cubic Pt3Al(311) slab, 3.5-Å-thick slab | DFT-r2SCAN (remark: doubtful: the cells may differ in a second way, such as a distortion that only some of them made, so their differences needn't come from the stated change) | mean distance to the nearest neighbour: 2.547 Å | distance between the film's outermost nuclei: 2.172 Å | shortest distance between two atoms: 2.493 Å
hexagonal GaTe in P6_3/mmc, S_Te center, 1/16 substitution | BEEF-vdW | theoretical widest gap near the Fermi level: 0.295 eV | theoretical gap between filled and empty levels: 0.295 eV; vs expt.: GaTe (P63/mmc): smallest direct gap = 1.45 eV (film, optical transmission)
In3Ga5P8 in Amm2, neutral Li_i center, 32-atom host supercell, chemical potentials taken from the elemental phases | DFT-HSE06 (remark: doubtful: it includes the strain energy of another functional's geometry) | formation energy: 0.83 eV
LaPdGe2(001) slab in Cmcm, 6.6-Å-thick slab | DFT-HSE06 | density of states within about 0.2 eV of the Fermi level: 0.618 states/eV per atom
Sc3ZnAl3Ge2 in P-62m | v2-sregTM | density of states within about 0.2 eV of the Fermi level: 0.491 states/eV per atom
BiSbSTe2 in P1, neutral V_Sb center (6-fold site), 30-atom host supercell, chemical potentials taken from the elemental phases | r2SCAN+D4 (remark: doubtful: it includes the strain energy of another functional's geometry) | formation energy: 2.07 eV
Pt3Cu8 in C2/m, Co substituting for Pt (next to 11 Cu and 1 Pt), 1 in 9 | r2SCAN+rVV10 | density of states within about 0.4 eV of the Fermi level: 0.343 states/eV per atom | spin polarisation near the Fermi level: -6.65 % | net spin moment of the cell: 1.938 μB | largest spin moment on one atom: 1.957 μB
Mg2MnCdS2Te2 in Cm | DFT (LDA) | theoretical band gap: 1.12 eV
IrB3 in P-6m2, (11-20) surface, 7.3 Å film | DFT-r2SCAN | theoretical band gap: 0.00 eV
CaMgSc4O8 in R3m, Ti_Sc center (4-fold site), 1/16 substitution | DFT-r2SCAN | net spin moment of the cell: 1 μB | largest spin moment on one atom: 0.653 μB
Ba2MgAu, (110)-oriented slab, around 8 Å in thickness, indices relative to the ordered structure's axes, outermost Au exchanged for Cu | HSE03 | theoretical band gap: 0.00 eV
Ta4FeZn(101) slab in P4/mcc, 5.8-Å-thick slab | DFT-HSE06 | work function: 4.37 eV